First-principles data

orthorhombic RhNbTa4 [Cmmm, orthorhombic] | DFT-r2SCAN | volume 17 Å³/atom
orthorhombic Cu2CoZr3 [Cmmm, orthorhombic] | DFT-r2SCAN | volume 17 Å³/atom
ScCo2Sn [P63/mmc] | DFT-r2SCAN | volume 16 Å³/atom [lab value: ScCo2Sn (Fm-3m): volume 14.81 Å³/atom (diffraction)]
KPdF4 [Cmcm] | DFT-r2SCAN | volume 16 Å³/atom
orthorhombic ZrCs2Te3 [Cmcm, orthorhombic] | r²SCAN+rVV10 | volume 44 Å³/atom
hexagonal Al5InSr3Ba2 [P-6m2, hexagonal] | DFT-r2SCAN | volume 31 Å³/atom
orthorhombic BiAgTi4 [Cmmm, orthorhombic] | DFT-r2SCAN | volume 19 Å³/atom
orthorhombic InTi2Sc [Ama2, orthorhombic] | DFT-r2SCAN | volume 20 Å³/atom
orthorhombic SiTe2 [Ibam, orthorhombic] | r²SCAN+rVV10 | volume 35 Å³/atom
LaCo5Ga7 [Imm2] | DFT-r2SCAN | volume 15 Å³/atom
monoclinic C7H7NO4S [P2_1/c, monoclinic] | r²SCAN+rVV10 | volume 10 Å³/atom
monoclinic Ag2IrSr8 [C2/m, monoclinic] | r²SCAN+rVV10 | volume 43 Å³/atom
orthorhombic HfInMnS3 [Cmcm, orthorhombic] | DFT-r2SCAN | volume 21 Å³/atom
Ag2Pb2NpO6 [C2/m] | DFT-r2SCAN | volume 20 Å³/atom
monoclinic Sn3Ir2Ca2 [C2/m, monoclinic] | DFT-r2SCAN | volume 22 Å³/atom
K3DyY2S6 [C2/m] | r²SCAN+rVV10 | volume 25 Å³/atom